GaCdSbTe in #160, (112̄0) surface plane, 6.6 Å thick film / HSE12s / calculated smallest direct gap: 1.300 eV
SnGe₄ in #88, (100) surface plane, hydrogen-terminated film, 9.2 Å thick / DFT-r2SCAN / calculated smallest direct gap: 1.831 eV
Tl₂BeGeTe₄ in #121, (001) surface plane, 13.1 Å thick film / HSEsol / calculated smallest direct gap: 0.799 eV
SnZnCs₂Te₄ in #121, (100) surface plane, 9.0 Å thick film / HSE12s+SOC / calculated smallest direct gap: 1.973 eV
Hg₂SnCs₂Te₄ in #12, (100) surface plane, 8.1 Å thick film / DFT (LDA) / calculated smallest direct gap: 1.393 eV
Y5InSe4 in I4/m, (001) surface, 8.7 Å film / DFT-HSE06 (remark: doubtful) / calculated smallest direct gap: 0.248 eV
AlNi₂Hf₂Sb in #122, (010) surface plane, 10.5 Å thick film / HISS+SOC / calculated smallest direct gap: 0.257 eV
Ge2Bi2Se5 in P-3m1 / DFT (LDA) / calculated smallest direct gap: 0.327 eV
Cr₂CaSrO₈ in #119, (100) surface plane, 11.1 Å thick film / SG4 / calculated smallest direct gap: 2.602 eV
InZnAsSe in #160, (112̄0) surface plane, 8.3 Å thick film / DFT-HSE06 / calculated smallest direct gap: 2.018 eV
Zn₂Pb₃S₂Te₃ in #8, (010) surface plane, 6.1 Å thick film / HISS+SOC / calculated smallest direct gap: 0.828 eV
GeO₂ in #12, (001) surface plane, 6.0 Å thick film / HISS / calculated smallest direct gap: 5.971 eV [measured: bulk GeO2 (rutile, P42/mnm): band gap 4.68 eV (10 K, optical absorption)]
CdSe in #59, (100) surface plane, 10.8 Å thick film / HISS / calculated smallest direct gap: 2.506 eV [measured: bulk CdSe (P63mc): band gap 1.7 eV (300 K)]
Zn₃Be₂SSe₄ in #8, (010) surface plane, 5.7 Å thick film / DFT-r2SCAN / calculated smallest direct gap: 2.792 eV
AcCsS₂ in #160, (112̄0) surface plane, 6.6 Å thick film / mBEEF / calculated smallest direct gap: 2.436 eV
BiSn₂SbTe₅ in #8, (010) surface plane, 12.4 Å thick film / DFT-HSE06 / calculated smallest direct gap: 1.039 eV
Cu₂SiS₃ in #36, (110) surface plane, 10.9 Å thick film / HISS / calculated smallest direct gap: 3.433 eV [measured: bulk Cu2SiS3 (Cc): band gap 2.56 eV (powder)]
InHg₂RbTe₄ in #23 / rev-vdW-DF2 / calculated smallest direct gap: 1.289 eV
NaRbO in #129 / DFT-HSE06 / calculated smallest direct gap: 3.715 eV
Sn₂S₃ in #11, 2D slab, 1L nanosheet / DFT-HSE06 / calculated smallest direct gap: 2.091 eV
As5P in Aem2, sheet, 2 layers / HSEsol / calculated smallest direct gap: 0.708 eV
MgAs₂, (001)-oriented slab, thickness of about 8 Å, with substitution of the outermost As by P / DFT-HSE06 / calculated smallest direct gap: 1.771 eV
Al₂SiSe in #122, (110) surface plane, 8.0 Å thick film / DFT (LDA) / calculated smallest direct gap: 0.898 eV
TlGeSbBr₆ in #149, (112̄0) surface plane, 10.7 Å thick film / HISS (remark: doubtful: the cells may differ in a second way, such as a distortion that only some of them made, so their differences needn't come from the stated change) / calculated smallest direct gap: 3.350 eV
HgSnSe₂ in #160 / HSE06@PBE / calculated smallest direct gap: 0.646 eV
In₂ZnGeN₄ in #121, (100) surface plane, 9.5 Å thick film / HISS / calculated smallest direct gap: 0.670 eV
AuI in #12, 2D slab, 4-layer slab / sX-LDA / calculated smallest direct gap: 2.282 eV
Cd₅S₃SeTe in #44, (010) surface plane, 4.3 Å thick film / BEEF-vdW / calculated smallest direct gap: 1.474 eV
Hf2Ni2GaBi in I-42d / DFT-HSE06 / calculated smallest direct gap: 0.436 eV / hole mass (harmonic mean over directions): 0.526 m_e
K3Sb2 in C2/c, (110) surface, 6.4 Å film / sX-LDA / calculated smallest direct gap: 0.264 eV
AgLiSO₄ in #82, (100) surface plane, 12.7 Å thick film / HSEsol / calculated smallest direct gap: 4.631 eV
ScOBr in #59, 2D slab, 1L nanosheet / HSE06+D3(BJ) / calculated smallest direct gap: 4.981 eV / hole mass (harmonic mean over directions): 1.044 m_e